Sr4Ru2CoNiSi4 (Fmm2) / PBEsol / V/N: 23 Å^3/atom
Al₂Ga₃N₃As₂ (C2, monoclinic), +1.5% (001) biaxial strain / HSE06 / longest Ga bond length in the first coordination shell: 2.026 Å / strain perpendicular to the (001) plane: -1.178 %
SiGe (P6̄m2, hexagonal), +0.75% (101̄0) biaxial strain / evGW0@r²SCAN / calculated band-gap energy: 0.9 eV; vs measured: Si0.5Ge0.5 (alloy, amorphous): optical gap 1.43 eV (film, hydrogenated a-Si,Ge:H, about 50 at.% Ge, magnetron sputtered, Tauc plot)
NiPd₅ (C2/m, monoclinic), lattice fixed to that of PtPd₅ / r2SCAN / net magnetization: 0.5 Bohr magnetons per atom
ZnGaAlS4 (I-4), at 2 GPa / r2SCAN / calculated direct band gap: 3.574 eV
bcc Pd / LAK / D(E) averaged from about 0.2 eV below to about 0.2 eV above E_F: 1.393 states/eV per atom / Fermi-surface average of v_F: 4.272 10⁵ m/s
HfFeCoIn (F4̄3m, cubic), lattice fixed to that of TiFeCoIn / r2SCAN (remark: doubtful) / D(E) averaged from about 0.2 eV below to about 0.2 eV above E_F: 0.157 states/eV per atom / Fermi-surface average of v_F: 2.454 10⁵ m/s / highest spin moment of any atom: 0.535 μB
SrCuF₄ (I4/mcm, tetragonal) / PBEsol / formation enthalpy: -2.7 eV/atom
LuMn₂Sn₂ (I4/mmm, tetragonal), -4.5% (100) biaxial strain / HSE06 (remark: not the ground state) / net magnetization: 0.0 Bohr magnetons per atom
Ti₂Cl₃Br₃ (Amm2, orthorhombic), +3% (010) biaxial strain / PBEsol+DMFT / long-time d-shell moment in the paramagnet (maximum over sites): 0.626 μB / largest instantaneous d-shell magnetic moment: 1.447 μB / quasiparticle mass enhancement: 1.779
Sc2TaFe (Imm2) / r2SCAN / shear sound speed (polycrystalline): 3.000 km s⁻¹ / elastic Debye temperature θ_D: 377.4 K
FeCo₂Ge (P4/mmm, tetragonal) / TM / net magnetization: 1.4 Bohr magnetons per atom; vs measured: FeCo2Ge (full-Heusler, Fm-3m): saturation moment per atom 1.425 μB
C₁₈H₁₄N₂S₄ (P2₁/c, monoclinic), -1% (100) biaxial strain / HSE06+D3(BJ) / calculated direct band gap: 3.145 eV / strain energy per atom: 0.137 meV/atom / average in-plane normal stress (+ tensile, − compressive): -0.236 GPa
Al7PSb6 (I-4m2) / PBEsol / shear sound speed (polycrystalline): 2.734 km s⁻¹ / elastic Debye temperature θ_D: 298.9 K
CoCu₆ (Fmmm, orthorhombic) / PBEsol (remark: without LO-TO splitting) / highest phonon wavenumber at q = 0 (without LO–TO splitting): 274 1/cm
AgCo₄ (I4/m, tetragonal) / PET-OMat-S (machine-learned potential) / c44: 94.89 GPa / ν (Hill average): 0.334 / polycrystalline longitudinal sound velocity: 5.068 km s⁻¹ / shear sound speed (polycrystalline): 2.528 km s⁻¹ / elastic Debye temperature θ_D: 366.2 K